First-principles data

formula; space group; case; experiment; theory; result
Co2NbMg; -; (110)-oriented slab, around 9 angstroms thick, outermost cobalt swapped out for iridium; -; r2SCAN; WF 4.2 eV
In4RbI5; -; (100)-oriented slab, ≈11-Å-thick layer, film plane {310} in the underlying cubic frame, outermost In exchanged for Li; -; LDA; ionization potential (IP) 4.7 eV
ordered Cd0.375Zn0.625Se; Pmm2; neutral Cd-on-Zn antisite defect (Cd_Zn) (site 1 of 5), 32-atom supercell, referenced to the pure elements; -; SevenNet-l3i5 (machine-learned potential); energy of formation 0.2 eV
kesterite ZnCu2GeS4; -; Ir atom occupying a Ge lattice site (Ir_Ge), 1/4 substitution; undoped ZnCu2GeS4 (I-4): band gap 2.11 eV (10 K, optical transmission); RS-DDH; "theoretical maximum gap around the Fermi energy 0.265 eV; theoretical energy of the lowest unoccupied state relative to the highest occupied state 0.000 eV"